Within TASK, NaAgMnH6 [F-43m] is found to have a net moment of 0.3 μB/atom. Within r2SCAN+D3(BJ), NbSSe5Sn2 [#156] is found to have a lattice constant a of 3.694 Å, a lattice constant c of 18.43 Å, a density of 5.774 g/cm³, a mean distance to the nearest neighbour of 2.643 Å, a shortest distance from Nb to its first shell of neighbours of 2.638 Å and a longest distance from Nb to its first shell of neighbours of 2.640 Å. Within GGA-PBEsol, D022 TaPd3 [I4/mmm] (at 10 GPa) is found to have a calculated band gap of 0.0 eV. Within r²SCAN, B2 MoW is found to have a lattice constant a of 3.163 Å, a density of 14.68 g/cm³, a mean distance to the nearest neighbour of 2.739 Å, a shortest distance from W to its first shell of neighbours of 2.739 Å and a longest distance from W to its first shell of neighbours of 2.739 Å. CaMg5Se6 [#12] was studied in WC (remark: doubtful: it includes the strain energy of another functional's geometry), where its energy of formation equals -1.4 eV/atom. Fe2MnSi3 [#65] was studied in PBEsol+DMFT, where its largest lasting moment of a d shell in the paramagnet equals 1.488 μB and its largest instantaneous moment of a d shell equals 2.301 μB. Within LDA, AlB4NP4 [#160] (under an applied pressure of 5 GPa) is found to have a volume of 11 Å³/atom. Within r²SCAN, μ-Nb6Co7 [R-3m] (at 20 GPa) is found to have a density of states within about 0.4 eV of the Fermi level of 1.016 states/eV per atom, a spin polarisation near the Fermi level of -12.49 % and a largest spin moment on one atom of 1.600 μB. Within HSE06+D3, C2H6N10O2 [#2] ((001) in-plane biaxial strain of +2%) is found to have a volume of 9 Å³/atom. In the lab, unstrained C2H6N10O2 (P-1) shows a volume of 8.77 Å³/atom (298 K, diffraction). Within PET-OMat-S (machine-learned potential), Ba4Ni [#43] ((001) in-plane biaxial strain of +1%) is found to have a volume of 52 Å³/atom. BaO5Sr4 [#87] was studied in GGA-PBEsol, where its lowest optical phonon at the zone centre (negative if imaginary) equals 107.7 cm⁻¹. Fe7Ni [#47] was studied in MACE-MPA-0 (machine-learned potential), where its shear modulus (Hill average) equals 85.12 GPa, its Young's modulus (Hill average) equals 222.7 GPa, its Poisson's ratio (Hill average) equals 0.308, its longitudinal speed of sound in a polycrystal equals 6.244 km/s, its transverse speed of sound in a polycrystal equals 3.288 km/s and its elastic Debye temperature equals 480.1 K. Na2GeN2 [C2/m] was studied in MGGAC, where its mean electron mass equals 0.34 m_e. Within r2SCAN+D3(BJ), Ti4PtSe10 [P-3m1] is found to have a density of states within about 0.4 eV of the Fermi level of 0.293 states/eV per atom. Within r²SCAN, IKNiO6 [#149] (remark: doubtful: two programs disagree under PBEsol) is found to have a reflectance at 589 nm of 30.32 %, an extinction coefficient at 589 nm of 0.978 and a refractive index at 193 nm of 1.240. AgAlGeS4 [I-4] (-1% uniaxial strain along [001]) was studied in GGA-PBEsol, where its mean transverse strain equals 0.471 %.